Simulation summary

Cd3GeI8 (R-3m) by rVV10 => bulk modulus B_0 20 GPa
WTaRh₆ (P6̄m2, #187) by MACE-MPA-0 (machine-learned potential) => bulk modulus B_0 309 GPa
YMoN3 (Pmc21) by GGA-PBEsol => bulk modulus B_0 152 GPa
SrMg₂Zr₃N₆ (C2/m, #12) by PET-OMAD-S (machine-learned potential) => bulk modulus B_0 164 GPa
V₄TiC₄ (I4/m, #87) by PET-OMAD-S (machine-learned potential) => bulk modulus B_0 241 GPa
BaSr₃Hg₄In₄ (Pm, #6) by GGA-PBEsol => bulk modulus B_0 41 GPa
TlNO3 (R3m) by r²SCAN (remark: doubtful: it relaxed to a cell whose proportions differ from the given one's by over 8%) => bulk modulus B_0 20 GPa [observed: TlNO3 (Pnma): bulk modulus = 23.5 GPa]
In2Ga4AlAsSb6 (Cm) by GGA-PBEsol => bulk modulus B_0 51 GPa
TaTiGe₂ (P2/m, #10) by GGA-PBEsol => bulk modulus B_0 151 GPa
La₃InS (Pm3̄m, #221) by LDA => bulk modulus B_0 60 GPa
ScTiRe₄ (F4̄3m, #216) by GGA-PBEsol => bulk modulus B_0 256 GPa
KMg₄Bi₃ (R3̄m, #166) by GGA-PBEsol => bulk modulus B_0 26 GPa
Ti₂PtNiAl₂ (P6̄m2, #187) by GGA-PBEsol => bulk modulus B_0 160 GPa
Ti3RhCo2 (P4/mmm) by PET-OMat-S (machine-learned potential) => bulk modulus B_0 158 GPa
Ba2CN2BrCl (Cm) by GGA-PBEsol => bulk modulus B_0 38 GPa
Cu₂ZrP₂ (P3̄m1, #164) by PET-OMAD-S (machine-learned potential) => bulk modulus B_0 130 GPa
HfTiZrPd (P4mm, #99) by GGA-PBEsol => bulk modulus B_0 130 GPa
HgCuSe₂ (P3m1, #156) by PET-OMAD-S (machine-learned potential) => bulk modulus B_0 60 GPa
Cu₂HgSnS₂Se₂ (Fmm2, #42) by MACE-MPA-0 (machine-learned potential) => bulk modulus B_0 54 GPa
Sc₃AlN (P6₃/mmc, #194) by HSE => bulk modulus B_0 88 GPa
Ba2CdSeO6 (Fm-3m) by GGA-PBEsol => bulk modulus B_0 128 GPa
TaSe₄ (P4/mcc, #124) by GGA-PBEsol => bulk modulus B_0 57 GPa
ScZrRuFe (F4̄3m, #216) by GGA-PBEsol => bulk modulus B_0 167 GPa
Ca₃Li₂Zn₂P₄ (P3̄m1, #164) by GGA-PBEsol => bulk modulus B_0 62 GPa
Li₄TiSnO₆ (C2/m, #12) by SevenNet-0 (machine-learned potential) => bulk modulus B_0 109 GPa
CoCu₅ (Cmmm, #65) by EAM (force field) => bulk modulus B_0 132 GPa
LuHfSbO₆ (P312, #149) by SevenNet-0+D3(BJ) (machine-learned potential) => bulk modulus B_0 150 GPa
Bi₂Se₃ (P2₁/m, #11) by GGA-PBEsol => bulk modulus B_0 26 GPa [observed: Bi2Se3 (rhombohedral tetradymite, R-3m): bulk modulus = 53 GPa (300 K, high-pressure powder XRD)]
Sr3CaMg6Ga2 (R3m) by GGA-PBEsol => bulk modulus B_0 31 GPa
BeZn₄Te₅ (I4̄m2, #119) by GGA-PBEsol => bulk modulus B_0 52 GPa
LaAgZn2 (R3m) by GGA-PBEsol => bulk modulus B_0 68 GPa
V₄GaPb (P4/mmm, #123) by SevenNet-l3i5 (machine-learned potential) => bulk modulus B_0 162 GPa